Q: What does GFN1-xTB (tight binding) give for ordered Ge0.75Si0.25 (R3m) (+2.4% equibiaxial strain in (11-20), other strain components zero)?
A: The lowest optical phonon at the zone centre (negative if imaginary) is 62.70 cm⁻¹.

Q: What does PET-MAD-S 1.6 (machine-learned potential) give for TiVGe2 (R-3m)?
A: The lowest optical phonon at the zone centre (negative if imaginary) is 203.2 cm⁻¹.

Q: What does PET-OMat-S (machine-learned potential) give for AuGaC2O6 (R-3)?
A: The lowest optical phonon at the zone centre (negative if imaginary) is 63.93 cm⁻¹.

Task: estimate the non-SCC DFTB+LJ (tight binding) result for a sheet of MoS2 (+3% uniaxial strain along a shortest lattice vector, other dimensions held).
Answer: lowest optical phonon at the zone centre (negative if imaginary) 477.4 cm⁻¹

Task: estimate the EAM (force field) result for Au2Pb (Fd-3m) ((001) plane strained biaxially by -2%).
Answer: lowest optical phonon at the zone centre (negative if imaginary) 43.98 cm⁻¹

Q: What does CHGNet 0.3.0 (machine-learned potential) give for FeSi-type ruthenium monosilicide (P2_13)?
A: The lowest optical phonon at the zone centre (negative if imaginary) is 48.83 cm⁻¹.

Q: What does PBEsol give for PbZnO2 (P4/nmm)?
A: The lowest optical phonon at the zone centre (negative if imaginary) is -123.5 cm⁻¹.

Task: estimate the LDA result for K2TaBiO6 (P4/mmm).
Answer: lowest optical phonon at the zone centre (negative if imaginary) -73.54 cm⁻¹

Q: What does rev-vdW-DF2 give for ordered W0.5Mo0.5Te2 (P-6m2)?
A: The lowest optical phonon at the zone centre (negative if imaginary) is 23.69 cm⁻¹.

Q: What does PBE give for a two-dimensional structure of GeCl2 (germanous chloride)?
A: The lowest optical phonon at the zone centre (negative if imaginary) is 56.42 cm⁻¹.

Task: estimate the PET-OMat-S (machine-learned potential) result for Al4PN2Sb (Pmm2).
Answer: lowest optical phonon at the zone centre (negative if imaginary) 101.2 cm⁻¹

Task: estimate the PET-MAD-S 1.6 (machine-learned potential) result for marcasite-type osmium diphosphide.
Answer: lowest optical phonon at the zone centre (negative if imaginary) 142.6 cm⁻¹

Q: What does PBE give for PbSb2O6-type SrSb2O6 (P-31m)?
A: The lowest optical phonon at the zone centre (negative if imaginary) is 117.4 cm⁻¹, the mean electronic relative permittivity is 3.459, the long-wavelength refractive index (mean over directions) is 1.860 and the birefringence (extraordinary less ordinary index) is -0.195.

Task: estimate the r²SCAN result for ordered Cd0.5Zn0.5Se (P3m1).
Answer: lowest optical phonon at the zone centre (negative if imaginary) 42.18 cm⁻¹

Q: What does PBE give for Pb2ZrTiO6 (lead zirconate titanate 50/50) (P4mm) (-2% uniaxial deformation along [001])?
A: The lowest optical phonon at the zone centre (negative if imaginary) is 42.39 cm⁻¹, the mean electronic relative permittivity is 6.288, the long-wavelength refractive index (mean over directions) is 2.507 and the birefringence (extraordinary less ordinary index) is -0.086.
Experimentally, PbZr0.5Ti0.5O3 (alloy, P4mm) has a refractive index of 2.54 (film, ellipsometry at 633 nm). Experimentally, PbZr0.5Ti0.5O3 (perovskite, P4mm) has an electronic permittivity of 5.64 (film, spectroscopic ellipsometry).

Task: estimate the PET-OMat-S (machine-learned potential) result for HfTa3C4 (C2/m).
Answer: lowest optical phonon at the zone centre (negative if imaginary) 97.49 cm⁻¹